Calculated properties

crystal; symmetry; case; experiment; method; result
hexagonal lanthanum monoantimonide (LaSb); P63/mmc; -; LaSb (NaCl type, Fm-3m): formation enthalpy -70.8 kcal/mol; PET-OMat-S (machine-learned potential); formation enthalpy -1.03 eV/atom
Zn2GaMg; Pmma; -; -; DFT (r2SCAN); D(E) averaged from about 0.2 eV below to about 0.2 eV above EF 0.294 states/eV per atom
4H-zinc monosulfide; -; initial structure: P63mc; volume 19.81 Å³/atom (4-layer polytype, diffraction); DFT (LDA); volume per atom 18.7 Å3/atom
rhombohedral Ba4O3; R-3m; -; -; MACE-MPA-0 (machine-learned potential); lowest Γ-point phonon frequency excluding acoustic modes (imaginary reported as negative) 29.84 cm⁻¹
rhombohedral TiSi4C5; R3m; -; -; DFT (PBEsol); me* 0.52 m₀
orthorhombic Sn3SiO8; C222; -; -; DD-RSH-CAM; calculated energy gap 5.32 eV
hexagonal Co12Ag3Pd; P-6m2; lattice parameters set to Co12Cu3Pd values; -; DFT (PBEsol); "D(E) averaged from about 0.4 eV below to about 0.4 eV above EF 0.953 states/eV per atom; spin polarization around the Fermi energy -41.83 %; largest local spin magnetic moment μ_spin 1.523 μB"
orthorhombic CaMn2O5; Pmmn; uniaxial [001] strain of +1%; -; AM05; net spin moment 0.00 μ_B/atom